Simulation summary

1. Cu8Ho8Pb7Pt (Fmm2): r2SCAN meta-GGA volume per atom 21.7 Å³ per atom
2. Ga4TeSe3 (P63mc): r2SCAN meta-GGA volume per atom 27.1 Å³ per atom
3. SSi (Cmcm): HSE06 hybrid DFT volume per atom 25.5 Å³ per atom
4. In3AsS3 (Cm): r2SCAN+rVV10 volume per atom 27.3 Å³ per atom
5. Ga15Ir24La8Mg (Cmm2), without spin polarization: r2SCAN meta-GGA volume per atom 17.7 Å³ per atom
6. AuCu (Imma): r2SCAN meta-GGA volume per atom 14.6 Å³ per atom [expt.: volume = 14.44 Å³/atom (diffraction)]
7. chalcopyrite As2CdSi: r2SCAN meta-GGA volume per atom 23.9 Å³ per atom
8. ZrTiS6 (Pm): optB86b-vdW volume per atom 19.6 Å³ per atom
9. Sc3Ge (P42/n): r2SCAN+rVV10 volume per atom 21.7 Å³ per atom
10. B3Ca3O9Sc (R-3): r2SCAN meta-GGA volume per atom 11.6 Å³ per atom
11. PbY5Te4 (I4/m): r2SCAN meta-GGA volume per atom 29.8 Å³ per atom
12. Bi4ZrSi5O18 (Pm): HSE06 hybrid DFT volume per atom 14.5 Å³ per atom
13. Ag16Cu8O32P7Ru (P1): r2SCAN meta-GGA volume per atom 12.8 Å³ per atom
14. AlP3Si (Pnma): r2SCAN+rVV10 volume per atom 17.6 Å³ per atom [expt.: volume = 17.61 Å³/atom (diffraction)]
15. GaMnNi3 (Cmmm): r2SCAN meta-GGA volume per atom 11.6 Å³ per atom
16. CdMg2Se3 (Cc): r2SCAN+rVV10 volume per atom 26.7 Å³ per atom
17. diaspore (AlO(OH)) (Pnma): r2SCAN meta-GGA volume per atom 7.4 Å³ per atom [expt.: volume = 7.38 Å³/atom (diffraction)]
18. Sr8Bi5Cl (I-4): r2SCAN+rVV10 volume per atom 36.3 Å³ per atom
19. ScZr2Si2 (P4/mbm): r2SCAN meta-GGA volume per atom 18.8 Å³ per atom
20. Bi2RhSr (Immm): r2SCAN+rVV10 volume per atom 27.1 Å³ per atom
21. BeMgP4Si2 (I-4): r2SCAN meta-GGA volume per atom 18.8 Å³ per atom
22. O8TiW2 (P-3m1): optB86b-vdW volume per atom 15.2 Å³ per atom
23. Bi8CrIn4Nb3O28 (P1): r2SCAN meta-GGA volume per atom 14.3 Å³ per atom
24. johnbaumite (As3Ca5HO13) (P63): r2SCAN meta-GGA volume per atom 13.1 Å³ per atom
25. AlRbTe2 (I4/mcm): r2SCAN+rVV10 volume per atom 34.0 Å³ per atom
26. AgO32Pd24Sr7 (Im-3): r2SCAN meta-GGA volume per atom 12.4 Å³ per atom
27. Ba3Cr4O32P8Sr (C2/m): r2SCAN+U volume per atom 13.0 Å³ per atom
28. Sr24Sb8(BTeO2)(BO3)7 (Amm2): r2SCANh volume per atom 21.9 Å³ per atom
29. Al15Ir24La8Sn (Cmm2): r2SCAN meta-GGA volume per atom 17.7 Å³ per atom
30. AsLi2RbSe4 (I-42m): r2SCAN+rVV10 volume per atom 26.4 Å³ per atom
31. As3In5Se3 (Pmm2): r2SCAN+rVV10 volume per atom 29.0 Å³ per atom
32. Ba2O7Ta2 (Immm): r2SCAN+rVV10 volume per atom 14.7 Å³ per atom